Computed values

When tantalum iridium telluride (Pmn2$_{1}$, no. 31) ((001) biaxial strain, ε = -1%) is calculated with r2SCAN+D3(BJ), the theoretical E$_{g}$ is 0.00 eV.

We ran HSE06@PBE on Al$_{2}$As$_{3}$In (C222, no. 21) (+0.8% axial strain in the [010] direction) and found that its theoretical E$_{g}$ is 1.78 eV.

When spinel CdIn2O4 (Fd-3m) (-1% biaxial strain in the (110) plane) is calculated with LDA (VWN), the theoretical E$_{g}$ is 0.79 eV.

We ran r2SCAN+rVV10 on BrNbP (P3m1, no. 156) and found that its theoretical E$_{g}$ is 0.00 eV.

When CdGe$_{3}$Mg$_{2}$O$_{6}$ (Cm, no. 8) is calculated with HSE06@PBE, the theoretical E$_{g}$ is 2.42 eV.

When tetragonal Ruddlesden-Popper Hf$_{2}$O$_{7}$Sr$_{3}$ is calculated with DFT (PBEsol), the theoretical E$_{g}$ is 3.58 eV.

We ran HSE06@PBE on AlGa3O6 (R3) and found that its theoretical E$_{g}$ is 5.07 eV. Experiment gives Al0.5Ga1.5O3 (alloy, monoclinic beta, C2/m) a band gap of 5.15 eV (film, XPS energy loss onset).

We ran HSE06@PBE on ordered GaP$_{0.875}$As$_{0.125}$ (F$\bar{4}$3m, no. 216) ((111) biaxial strain, ε = +0.75%) and found that its theoretical E$_{g}$ is 2.02 eV.

When IrO$_{8}$Ru$_{2}$Ti (P2/m, no. 10) (+0.8% axial strain in the [100] direction) is calculated with DFT (PBE), the theoretical E$_{g}$ is 0.00 eV.

When rhombohedral tungsten disulphide (ε$_{biax}$ = +2% in the (10$\bar{1}$0) plane, all other strains zero) is calculated with HSE06@PBE, the theoretical E$_{g}$ is 1.48 eV. Experiment gives unstrained WS2 (3R, R3m) an optical gap of 2.07 eV.

When PbSiC2 (P3m1) (P3m1 order with 12% unlike pairs) is calculated with DFT (PBE), the theoretical E$_{g}$ is 0.00 eV.

We ran r2SCANh on molybdenum(VI) oxide (Ama2, no. 40) and found that its theoretical E$_{g}$ is 3.29 eV. Measurements on MoO3 (orthorhombic alpha-MoO3, Pnma) find a band gap of 3.2 eV.

When ordered Sr$_{0.5}$Ba$_{0.5}$ZrO$_{3}$ (Amm2, no. 38) is calculated with HSE06 hybrid DFT, the theoretical E$_{g}$ is 4.73 eV.

We ran HSE06@PBE on gold monochloride (P4$_{2}$/ncm, no. 138) and found that its theoretical E$_{g}$ is 2.83 eV.

When Al$_{3}$AsPSb (P3m1, no. 156) (under +2.25% shear between [0001] and [11$\bar{2}$0]) is calculated with GW (G0W0@PBE), the theoretical E$_{g}$ is 1.00 eV.

We ran r2SCAN meta-GGA on GaLa$_{3}$N$_{4}$ (Pm$\bar{3}$m, no. 221) and found that its theoretical E$_{g}$ is 0.00 eV.

When ordered CuIn$_{0.75}$Al$_{0.25}$O$_{2}$ (P2/m, no. 10) is calculated with HSE06 hybrid DFT, the theoretical E$_{g}$ is 1.92 eV.

When C$_{2}$HfW (P3m1, no. 156) is calculated with r2SCAN meta-GGA, the theoretical E$_{g}$ is 0.00 eV.

We ran DFT (PBEsol) on SSiSr$_{3}$ (P3m1, no. 156) (pressurized to 1 GPa) and found that its theoretical E$_{g}$ is 0.51 eV.

We ran DFT (PBE) on AlNO$_{4}$ (I$\bar{4}$, no. 82) and found that its theoretical E$_{g}$ is 5.96 eV.

We ran HSE06@PBE on wurtzite cadmium selenide (P6$_{3}$mc, no. 186) (-1.5% axial strain in the [0001] direction) and found that its theoretical E$_{g}$ is 1.48 eV. Experimentally, unstrained CdSe (P63mc) has a band gap of 1.74 eV (300 K).

We ran PBEsol0 on ordered Sn$_{0.5}$Ge$_{0.5}$O$_{2}$ (Cmmm, no. 65) and found that its theoretical E$_{g}$ is 3.44 eV.

We ran DFT (PBEsol) on O$_{9}$ReW$_{2}$ (P$\bar{3}$m1, no. 164) (ε$_{biax}$ = +2.4% in the (0001) plane, all other strains zero) and found that its theoretical E$_{g}$ is 0.00 eV.

We ran DFT (PBEsol) on ordered W$_{0.5}$Mo$_{0.5}$N (P3m1, no. 156) (ε$_{biax}$ = +1.5% in the (11$\bar{2}$0) plane, all other strains zero) and found that its theoretical E$_{g}$ is 0.00 eV.

When Ge$_{2}$Sc$_{2}$Te$_{5}$ (P$\bar{3}$m1, no. 164) (ε$_{biax}$ = +1.5% in the (0001) plane, all other strains zero) is calculated with HSE06 hybrid DFT, the theoretical E$_{g}$ is 1.10 eV.

We ran DFT (PBEsol) on ZrCo6Ge3Si3 (P-6m2) (at 3 GPa) and found that its theoretical E$_{g}$ is 0.00 eV.

When lead(II) sulfite (P2$_{1}$/m, no. 11) is calculated with DFT (PBEsol), the theoretical E$_{g}$ is 3.24 eV.

When Al2GaN3 (Pm) is calculated with DFT (PBE), the theoretical E$_{g}$ is 3.17 eV. In the lab, Al2GaN3 (alloy, P63mc) shows a band gap of 4.87 eV (film, optical transmittance and reflectance).

We ran PBE+D3(BJ) on Cu$_{2}$HgSe$_{4}$Si (I$\bar{4}$, no. 82) (pressurized to 4 GPa) and found that its theoretical E$_{g}$ is 0.32 eV.

When cubic cesium lead tribromide (Pm$\bar{3}$m, no. 221) (pressurized to 1.5 GPa) is calculated with HSE06+D3(BJ), the theoretical E$_{g}$ is 1.76 eV.

When Zn4S3Se (Pm) is calculated with B3LYP, the theoretical E$_{g}$ is 3.25 eV.

When Bi$_{2}$GeSb$_{2}$Te$_{7}$ (P3m1, no. 156) is calculated with HSE06@PBE (remark: doubtful: the step to a band edge, which was taken from another method's bands, may not hold here), the theoretical E$_{g}$ is 0.48 eV.